DFT results

Compound	Symmetry	Case	Method	Remark	Result	experimental value
γ'-MoC	P63/mmc	at 4 GPa	PBEsol	without LO-TO splitting	maximum zone-center phonon frequency (no LO-TO splitting) 725 1/cm	-
WMo₂ intermetallic	Fd3̄m	in the WCr₂ lattice	MGGAC	-	density of states within about 0.2 eV of the Fermi energy 0.861 states/eV per atom	-
SrMgAg₅ intermetallic	I4̄m2	-1.5% strain applied along the [001] axis	r2SCAN	-	cell parameter a 7.293 angstrom; c-axis lattice parameter 5.404 angstrom; theoretical density 7.525 g/cc; avg. NN distance rNN 2.838 angstrom; minimum distance from Sr to its nearest neighbors 3.159 angstrom; d_max from Sr to its first coordination shell 3.360 angstrom	-
KNa2POS3	Cm	at 0.5 GPa	vdW-DF-cx	-	calculated VBM–CBM gap 3.22 eV	-
Ta₂AuMg intermetallic	P4/mmm	-	HSE06	-	calculated VBM–CBM gap 0.00 eV	-
WRuCoNi intermetallic	Pmmm	biaxially strained by +3% in the (001) plane	r2SCAN	-	density of states within about 0.2 eV of the Fermi energy 0.692 states/eV per atom; average band velocity magnitude at EF 3.540 10⁵ m/s; spin polarisation near the Fermi level 23.61 %; max. atomic spin moment ms 1.418 μB; strain energy 27.09 meV per atom; mean in-plane normal stress in the tension-positive convention 10.42 GPa	-
CsGeH3	R3m	-	HLE17	-	me* 0.80 m_0	-
V3Mo	Fm-3m	-	LDA	-	average volume per atom 13.1 Å³/atom	-
ScAsSe	I4/mmm	-	PET-OMat-S (machine-learned potential)	without LO-TO splitting	maximum zone-center phonon frequency (no LO-TO splitting) 214 1/cm	-
ordered Ta₁.₅Nb₀.₅VC₃	P4mm	-	optB88-vdW	-	density of states within about 0.4 eV of the Fermi energy 0.483 states/eV per atom	-
Ti₂WNi intermetallic	Fm3̄m	+0.5% strain applied along the [001] axis	HSEsol+SOC	-	calculated VBM–CBM gap 0.00 eV	-
cubic ZrC	-	-	WC	-	average volume per atom 12.8 Å³/atom	volume = 12.98 Å³/atom (298 K, diffraction)
chalcopyrite BeSiN₂	-	biaxially strained by -0.75% in the (100) plane	r2SCAN	-	c-axis lattice parameter 8.059 angstrom; theoretical density 3.272 g/cc; avg. NN distance rNN 1.744 angstrom; minimum distance from Si to its nearest neighbors 1.737 angstrom; d_max from Si to its first coordination shell 1.738 angstrom; lattice strain Δd/d0 of the (100) planes 0.589 %	unstrained BeSiN2 (wurtzite, P63mc): density = 3.24 g/cm³ (X-ray density)
TiTaRu₂ intermetallic	Cmcm	-	PET-OMat-S (machine-learned potential)	without LO-TO splitting	maximum zone-center phonon frequency (no LO-TO splitting) 249 1/cm	-
antiperovskite Ca₃AuN	-	+2.4% strain applied along the [001] axis	optB88-vdW	without LO-TO splitting	maximum zone-center phonon frequency (no LO-TO splitting) 353 1/cm	-
Zn₆SnO₈ (zinc tin oxide)	Fm3̄m	-	MS1	-	me* 0.20 m_0	-
FePt2	C2/m	-	PBEsol	-	average volume per atom 14.0 Å³/atom	-
NbCu intermetallic	Cmcm	in the NbIr lattice	HSE06	-	density of states within about 0.2 eV of the Fermi energy 0.679 states/eV per atom; average band velocity magnitude at EF 3.476 10⁵ m/s	-
NaCl-type BaSe	-	-	PET-OMat-S (machine-learned potential)	-	average volume per atom 37.4 Å³/atom	volume = 35.94 Å³/atom (diffraction)
ZrSi3C4	P-4m2	-	N12-SX	-	calculated VBM–CBM gap 1.24 eV	-
Ta3In	P4/mmm	-	PBEsol	-	calculated VBM–CBM gap 0.00 eV	-
LuBiO₄ (lutetium bismuth oxide)	C2/c	in the ScBiO₄ lattice	r2SCAN	without LO-TO splitting	maximum zone-center phonon frequency (no LO-TO splitting) 692 1/cm	-
Y₂Co₂Cu intermetallic	Immm	-	PBEsol	-	bulk modulus 106 GPa	-
ordered CsLiCdSe₁.₅S₀.₅	C2	-	mBEEF	doubtful: it includes the strain energy of another functional's geometry	heat of formation -1.20 eV atom⁻¹	-
LiHfIrSn intermetallic	F4̄3m	-	PBEsol	-	bulk modulus 157 GPa	-
K3VO4	I-42m	-2% biaxial strain in the (001) plane	LDA	-	average volume per atom 18.4 Å³/atom	unstrained K3VO4 (I-42m): volume = 17.82 Å³/atom (diffraction)
Pb₇SnS₈ (lead tin sulfide)	P4/mmm	-	PBEsol	-	average volume per atom 25.5 Å³/atom	-
TlNbOBr4	C2	at 3 GPa	rVV10	-	calculated minimum direct band gap 1.131 eV	-
WCo intermetallic	P4/mmm	-	PBEsol	-	ρ0λ within the basal plane 7.185 10⁻¹⁶ Ω m²; c-axis resistivity–mean free path product 8.878 10⁻¹⁶ Ω m²	-
NaScCuAgCl₆	R3	-	LDA	doubtful: it includes the strain energy of another functional's geometry	mixing energy relative to NaScAg₂Cl₆ and NaScCu₂Cl₆ in the R3 structure 3.561 meV per atom	-
Be₄CdS₅ (beryllium cadmium sulfide)	I4̄m2	-	PBEsol	-	static dielectric constant 8.3	-
AlB₂N₃	Cmc2₁	at a pressure of 12 GPa	GW (G₀W₀@r2SCAN)	-	calculated VBM–CBM gap 6.22 eV	-